Compound & Space group & Case & Functional & Bulk modulus B [GPa] & measured \\
\hline
CaMg$_{2}$(PO$_{4}$)$_{2}$ & P$\bar{3}$ & - & r²SCAN & 90 & - \\
CaGdO2 & I41/amd & - & r²SCAN & 136 & - \\
BN & F-43m & - & r²SCAN & 392 & bulk modulus 369 GPa (cubic) \\
SrS2 & I4/mcm & - & r²SCAN & 53 & - \\
RbNiH$_{3}$ & P6$_{3}$/mmc & - & r²SCAN & 32 & - \\
hexagonal NiTe & - & - & r²SCAN & 54 & bulk modulus 103 GPa \\
ordered CdTe$_{0.875}$S$_{0.125}$ & P$\bar{4}$2m & - & r2SCAN+rVV10 & 45 & - \\
KScP$_{2}$O$_{7}$ & P2$_{1}$/c & - & r²SCAN & 44 & - \\
Tl$_{2}$NiMn$_{2}$O$_{6}$ & R$\bar{3}$ & - & r2SCAN+U & 30 & - \\
Mn$_{5}$Ni$_{8}$Sn$_{3}$ & R$\bar{3}$m & - & r²SCAN & 150 & - \\
V$_{2}$GaN MAX phase & - & without spin polarization & r²SCAN & 185 & - \\
Zr$_{4}$AlC$_{3}$ & P6$_{3}$/mmc & - & r²SCAN & 163 & - \\
Ga$_{4}$SnO$_{8}$ & C2/m & - & r²SCAN & 165 & - \\
B1 KI & - & - & r²SCAN & 12 & bulk modulus 12.3 GPa (single crystal, 298 K, from single-crystal elastic constants) \\
Ca$_{7}$Sb$_{3}$N$_{2}$ & I4/mmm & - & r2SCAN+rVV10 & 57 & - \\
Ti6ON & P-31c & - & r²SCAN & 165 & - \\
TiTaC$_{2}$ & R$\bar{3}$m & - & r²SCAN & 298 & - \\
Mg$_{2}$Al$_{2}$Te$_{2}$S$_{3}$ & P$\bar{3}$m1 & - & r2SCAN+rVV10 & 36 & - \\
α-MnAs & P6$_{3}$/mmc & - & r²SCAN & 69 & bulk modulus 28.8 GPa (single crystal, Reuss value from compliances measured by Dörfler and Bärner) \\
Cu2MgSe2 & P-3m1 & - & r²SCAN & 75 & - \\
Dy$_{3}$Ir$_{7}$B$_{2}$ & R$\bar{3}$m & - & r²SCAN & 230 & - \\
Ta$_{2}$CoB$_{2}$ & P4/mbm & - & r²SCAN & 278 & - \\
Sr$_{3}$Cu$_{2}$O$_{5}$ & Immm & without spin polarization & r²SCAN & 113 & - \\
SrBe$_{2}$N$_{2}$ & I4/mcm & - & r²SCAN & 113 & - \\